| crystal | symmetry | case | method | result | experimental value |
|---|---|---|---|---|---|
| orthorhombic ZrTaGe2 | Pmm2 | on the lattice of TiTaGe2 | PBEsol | mean NN distance 2.698 Å; average Zr-site bond length (12 nearest neighbors) 2.852 Å | - |
| monoclinic PdNi7Ge4Si4 | Pm | - | PBEsol | average volume per atom 12.8 Å³ per atom | - |
| In3GaP4 | Amm2 | +1.5% biaxial strain in the (001) plane, other dimensions held | HSE06@PBE | calculated electronic band gap 1.17 eV | In0.75Ga0.25P (P63mc): band gap 1.6 eV (nanostructure, 10 K, photoluminescence assigned to band-to-band emission) |
| monoclinic Y4Sc3InN8 | P2/m | +2% uniaxial strain along [001] | HSE06 | calculated electronic band gap 1.37 eV | - |